Computed values

Formula	Space group	Case	Functional	Remark	Highest phonon wavenumber at q = 0 (without LO–TO splitting) [1/cm]	observed
SiS2	Ibam	-	DFT-PBEsol	without LO-TO splitting	604	SiS2 (bulk chain structure of edge-sharing tetrahedra, Ibam): highest zone-centre phonon 630 cm⁻¹ (Raman)
Ba$_2$MgS$_3$	P-3m1, no. 164	same cell size and shape as Sr$_2$MgS$_3$	hybrid DFT (HSE06)	without LO-TO splitting	332	-
NaTlSSe	I2$_1$2$_1$2$_1$, no. 24	-	DFT (r2SCAN)	without LO-TO splitting	273	-
SnPbGe$_4$	Imm2, no. 44	+2.25% shear, axes [010] and [100]	DFT-PBEsol	without LO-TO splitting	268	-
Co$_2$B	C2/m, no. 12	-	DFT-PBEsol	without LO-TO splitting	709	-
H$_5$NCl$_2$	Imm2, no. 44	pressurized to 2 GPa	r2SCAN+D3(BJ)	without LO-TO splitting	3286	-
MoPt$_4$	I4/m, no. 87	-0.5% equibiaxial strain in (001)	DFT-PBEsol	without LO-TO splitting	181	-
KLiSnS2	C2/m	-	DFT (r2SCAN)	without LO-TO splitting	456	-
HfZr$_4$	Immm, no. 71	ε$_{biax}$ = +2% in the (010) plane, all other strains zero	PET-MAD-S 1.6 (machine-learned potential)	without LO-TO splitting	167	-
SiH3Cl	Cmc21	at 4 GPa	PBEsol+D3	without LO-TO splitting	2292	-
Hf$_4$InGa	C2/m, no. 12	same cell size and shape as Ti$_4$InGa	MACE-MPA-0 (machine-learned potential)	without LO-TO splitting	239	-
SrLaZn$_2$Ga$_2$	P-3m1, no. 164	-	DFT-PBEsol	without LO-TO splitting	189	-
SrCa$_2$F$_6$	P-31m, no. 162	ε$_{biax}$ = +1.6% in the (0001) plane, all other strains zero	DFT (r2SCAN)	without LO-TO splitting	374	-
Ag$_2$GeSSe$_2$	Imm2, no. 44	-	DFT (r2SCAN)	without LO-TO splitting	295	-
Pb4CdS3Se2	I4mm	+2.25% biaxial strain in the (110) plane	hybrid DFT (HSE06)	without LO-TO splitting	230	-
TaPtSe3Te	Cm	-1.2% biaxial strain in the (100) plane	rVV10	without LO-TO splitting	247	-
rock-salt AlP	-	-	DFT (r2SCAN)	without LO-TO splitting	223	AlP (zincblende, F-43m): zone-centre TO phonon 439.4 cm⁻¹ (single crystal)
Ta5W	P-3m1	at 8 GPa	EAM (force field)	without LO-TO splitting	174	-
Hg$_5$Zn$_2$S$_7$	I-4m2, no. 119	-	PET-OMat-S (machine-learned potential)	without LO-TO splitting	271	-
EuIr3B2	P6/mmm	-	DFT-PBEsol	without LO-TO splitting	645	-
Sr$_2$LaTaO$_6$	R-3, no. 148	same cell size and shape as Ca$_2$LaTaO$_6$	DFT-PBEsol	without LO-TO splitting	813	-
FrK$_3$Br$_4$	Cmmm, no. 65	same cell size and shape as FrK$_3$Cl$_4$	DFT-PBEsol	without LO-TO splitting	168	-
Cu$_2$HgGeTe$_2$SSe	Cm, no. 8	under uniaxial strain of +2.4% in the [001] direction	DFT (r2SCAN)	without LO-TO splitting	304	-
Cu$_2$HgSnS$_4$	I-42m, no. 121	under uniaxial strain of -2% in the [110] direction	DFT-PBEsol	without LO-TO splitting	340	-
InMgF$_3$	Pm-3m, no. 221	-	DFT (LDA)	without LO-TO splitting	442	-
La$_2$CuAu	Amm2, no. 38	-	PET-MAD-S 1.6 (machine-learned potential)	without LO-TO splitting	124	-
GeSn$_3$S$_7$Se	P3m1, no. 156	-	rVV10	without LO-TO splitting	335	-
Ba4SeTe3	Pmmm	-	r2SCAN+D4	without LO-TO splitting	123	-
Hf$_2$ZrS$_4$Te$_2$	P3m1, no. 156	pressurized to 2 GPa	rVV10	without LO-TO splitting	313	-
Ba2FeH6	Fm-3m	-	PET-OMat-S (machine-learned potential)	without LO-TO splitting	1572	-
InGa$_2$Sb$_2$As	Imm2, no. 44	-	PET-OMAD-S (machine-learned potential)	without LO-TO splitting	243	-
CuC$_2$NH$_2$Br	P-1, no. 2	-1.2% equibiaxial strain in (010)	rVV10	without LO-TO splitting	3110	-